First-principles data

[r2SCAN+rVV10] cooperite (PtS): mean atomic volume = 18.4 A^3/atom [lab value: volume 18.36 Å³/atom (diffraction)]
[r2SCAN+U] Sr2MnTcO5 in Ima2: net spin moment = 0.00 Bohr magnetons per atom
[a learned potential, which relaxed it where DFT didn't] CaNi5Si3 in Cmcm: volume V from ML-potential-only geometry optimization = 13.63 A^3/atom, formation energy from geometry optimization with a machine learning interatomic potential alone = -0.567 eV atom⁻¹, energy relative to competing phases after MLIP-only relaxation = 2 meV/atom
[r2SCAN] Tl2RuBr6 in C2/m: largest site-resolved magnetic moment = 1.36 Bohr magnetons, magnetization = 0.00 T, min(E_non-FM) − E_FM = -53 meV per magnetic atom